Simulation summary

According to DFT-PBEsol, alpha-quartz SiO2 in P3221 has a bulk modulus of 32 GPa. In the lab, SiO2 (P3221) shows a bulk modulus of 36.6 GPa (quartz). According to revPBE, ScPb₂NbO₆ in P4/mmm has a calculated smallest direct gap of 1.450 eV. In the lab, ScPb2NbO6 (alloy, Pm-3m) shows a band gap of 3.2 eV (optical absorption edge). At the DFT (r2SCAN) level, Ti₃IrSi₄ in Pm ((001) biaxial strain, ε = -1.6%) shows a longest distance from Ir to its first shell of neighbours of 2.647 Å and a strain normal to the (001) plane of 2.111 %. At the DFT (r2SCAN) level, LiMnNBr in P6̄m2 (pressure: 4 GPa) shows a density of states within about 0.2 eV of the Fermi level of 0.294 states/eV per atom, a spin polarisation near the Fermi level of -20.70 % and a largest spin moment on one atom of 4.018 μB. At the SevenNet-l3i5 (machine-learned potential) level, NdAlGe in I4₁md ((001) biaxial strain, ε = -1.2%) shows an energy relative to the unstrained cell of 2.392 meV/atom and a mean in-plane stress, positive in tension of -1.435 GPa. According to HSE06@PBE, Cs₂Tl₂I₃Cl₃ in R3m ((0001) biaxial strain, ε = -0.5%) has a calculated band gap of 1.0 eV. According to DFT-PBE, Li₂CuClBr₂ in P3m1 has a mean electron effective mass of 0.33 electron masses. According to DFT-PBEsol, FeB in Pnma (+2.4% uniaxial strain along [010], other dimensions held) has a calculated band gap of 0.0 eV. As measured, unstrained FeB (Pnma) has a band gap of 0 eV (a metal, no gap). According to PET-MAD-S 1.6 (machine-learned potential), tetragonal MoB (+1% axial strain in the [110] direction) has a volume of 10 Å³ per atom. Measurements on unstrained MoB (I41/amd) find a volume of 10.23 Å³/atom (diffraction). At the DFT (LDA) level, rhombohedral LaAlO₃ shows a calculated band gap of 3.9 eV. When it is measured, the band gap is 5.6 eV (perovskite). At the PBE+U level, Pb₂MnTeO₆ in I4/mmm shows a formation energy of -1.6 eV per atom. According to DFT-PBE, CoNiSn₈ in C222 (remark: doubtful: it includes the strain energy of another functional's geometry) has a formation energy of -0.1 eV per atom.